Simulation summary

ordered Zn0.5Cd0.5Se0.75Te0.25 [Pm]; optB88-vdW; V/N 27.9 Å³ per atom
Zn2MgO3 [P3m1]; DFT (r2SCAN); V/N 11.8 Å³ per atom
A15 Ta3Au [Pm-3n], +0.5% biaxial strain in the (001) plane; hybrid DFT (HSE06); V/N 17.8 Å³ per atom [experiment: unstrained Ta3Au (Pm-3n): volume 17.78 Å³/atom (diffraction)]
Ga2ZnZr [P4/mmm], at 1.5 GPa; DFT (r2SCAN); V/N 16.3 Å³ per atom
ordered InAs0.25P0.25Sb0.5 [Cm]; WC; V/N 30.3 Å³ per atom
MoTiSi [Fmmm]; r2SCAN+SOC; V/N 14.8 Å³ per atom
TiRbFrCl6 [F-43m]; hybrid DFT (HSE06); V/N 31.8 Å³ per atom
CdRh2In [Fm-3m]; HSEsol; V/N 15.7 Å³ per atom
Au2AgCd [P4/mmm]; PET-MAD-S 1.6 (machine-learned potential); V/N 18.2 Å³ per atom
ordered MgS0.25Te0.25Se0.5 [Amm2]; LDA+SOC; V/N 26.0 Å³ per atom
CdB2GeO6 [R-3]; AM05; V/N 9.8 Å³ per atom
ordered Ba0.375Sr0.625Sn2 [Pm]; DFT (PBEsol); V/N 31.6 Å³ per atom
Mg3N2 [R-3c]; MACE-MPA-0+D3(BJ) (machine-learned potential); V/N 11.7 Å³ per atom
AsGa2Al2N5 [R3m]; DFT (PBEsol); V/N 11.7 Å³ per atom
CuCdLa2Si2 [P-6m2]; PET-OMat-S (machine-learned potential); V/N 23.3 Å³ per atom
AuPtLaAl [R3m]; PET-MAD-S 1.6 (machine-learned potential); V/N 21.6 Å³ per atom